Comparing methods with experiment: formation energy

pyrite-type NiS2 (Pa-3). In the lab it is -131.38 kJ/mol, or -0.45388 eV/atom (formation enthalpy, cubic, 298.15 K), -140 kJ/mol, or -0.49 eV/atom (formation enthalpy, 298 K) and -131.4 kJ/mol, or -0.454 eV/atom (formation enthalpy, 298 K). Calculations give -0.462 eV/atom with r2SCAN+D4, -0.626 eV/atom with PBE0, -0.429 eV/atom with DFT-r2SCAN, -0.429 eV/atom with DFT (LDA), -0.246 eV/atom with DFT-PBE, -0.616 eV/atom with DFT-HSE06, -0.375 eV/atom with DFT-PBEsol and -0.233 eV/atom with MACE-MPA-0 (a learned potential that was trained on PBE), at its own relaxed structure and not DFT's.

LiClO4·3H2O (P63mc). Measurements give -1298 kJ/mol for LiClO4(H2O)3, or -0.8969 eV/atom (formation enthalpy, hexagonal) and -310.22 kcal/mol for LiClO4(H2O)3, or -0.89683 eV/atom (formation enthalpy, 298 K). Calculations give -0.858 eV/atom with the RPA on formation and cohesion (on r2SCAN's orbitals), -0.945 eV/atom with r2SCAN+rVV10 and -0.932 eV/atom with r2SCAN+D4.

ZnTeO3 (Pbca). In the lab it is -717.4 kJ/mol, or -1.487 eV/atom (formation enthalpy, crystalline). Calculations give -1.371 eV/atom with r2SCAN+rVV10 and -1.327 eV/atom with DFT-r2SCAN.

ScF3 (Pm-3m). Experiment gives -389.4 kcal/mol, or -4.222 eV/atom (formation enthalpy, 298 K), -1629.2 kJ/mol, or -4.2214 eV/atom (formation enthalpy, 298 K) and -1611.7 kJ/mol, or -4.176 eV/atom (formation enthalpy, 298.15 K). Calculations give -4.272 eV/atom with a learned potential, on a structure that the potential relaxed and DFT didn't, by a learned potential, on a structure that it relaxed and DFT didn't.

Ba2MgNpO6 (Fm-3m). Measurements give -3096.9 kJ/mol, or -3.2097 eV/atom (formation enthalpy, 298.15 K). Calculations give -3.218 eV/atom with r2SCAN+U and -3.228 eV/atom with DFT-r2SCAN.

EuPb3 (Pm-3m). Measurements give -41.94 kcal/mol, or -0.4547 eV/atom (formation enthalpy, AuCu3 type, 298 K, DTA). Calculations give -0.408 eV/atom with DFT-PBE, -0.49 eV/atom with DFT-r2SCAN and -0.511 eV/atom with r2SCAN+rVV10.

Cr3B4 (Immm). Measurements give -281.2 kJ/mol, or -0.4163 eV/atom (formation enthalpy, orthorhombic, 298 K). Calculations give -0.464 eV/atom with DFT-PBE, -0.214 eV/atom with DFT-HSE06, -0.382 eV/atom with DFT-r2SCAN, -0.514 eV/atom with DFT-PBEsol, -0.21 eV/atom with PBE0, -0.518 eV/atom with DFT (LDA), -0.474 eV/atom with MACE-MPA-0 (a learned potential that was trained on PBE), at its own relaxed structure and not DFT's and -0.269 eV/atom with HSEsol.

NdPt2 (Fd-3m). Experiment gives -293.8 kJ/mol, or -1.015 eV/atom (formation enthalpy, powder, direct synthesis calorimetry). Calculations give -1.087 eV/atom with LAK, -1.06 eV/atom with RPA, on the r2SCAN structure, -1.198 eV/atom with r2SCANh, -1.061 eV/atom with DFT (LDA), -1.106 eV/atom with r2SCAN+rVV10, corrected for spin-orbit coupling, -1.036 eV/atom with DFT-PBE, -1.138 eV/atom with DFT-r2SCAN and -1.171 eV/atom with DFT-HSE06.